Calculated properties

According to HSE06, Sc2Zr5O13 (R3) has a heat of formation of -3.6 eV atom⁻¹. At the r²SCAN+U level, FeAsO4 (Pnma) shows a heat of formation of -1.5 eV atom⁻¹. When FeAsO4 (P21/c) is measured, the formation enthalpy is -899 kJ/mol, or -1.553 eV/atom (298.15 K, calorimetry). According to HSE06, Bi2NiO6 (P42/mnm) has a heat of formation of -0.9 eV atom⁻¹. At the r2SCAN level, K4H(OH)3 (R3m) shows a heat of formation of -1.2 eV atom⁻¹. At the r²SCAN+rVV10 level, Nb2Se3 (P63/mmc) shows a heat of formation of -0.9 eV atom⁻¹. At the HSEsol level, BaSrSi4 (Pnma) shows a heat of formation of -0.4 eV atom⁻¹. At the r2SCAN level, Al23SnB8N32 (P1) shows a heat of formation of -1.3 eV atom⁻¹. According to r²SCAN+rVV10, BaGaSbO (P63mc) has a heat of formation of -1.7 eV atom⁻¹. According to r²SCAN+rVV10, CsNi9In2Sn5 (P-6m2) has a heat of formation of -0.2 eV atom⁻¹. At the r²SCAN+rVV10 level, Ti3CBi (Cmcm) shows a heat of formation of -0.6 eV atom⁻¹. At the PBEsol level, Ti5CuSb3 (P63/mcm) shows a heat of formation of -0.6 eV atom⁻¹. According to HSE06, LiCu7Mo3O16(ClO4) (P1) has a heat of formation of -1.1 eV atom⁻¹.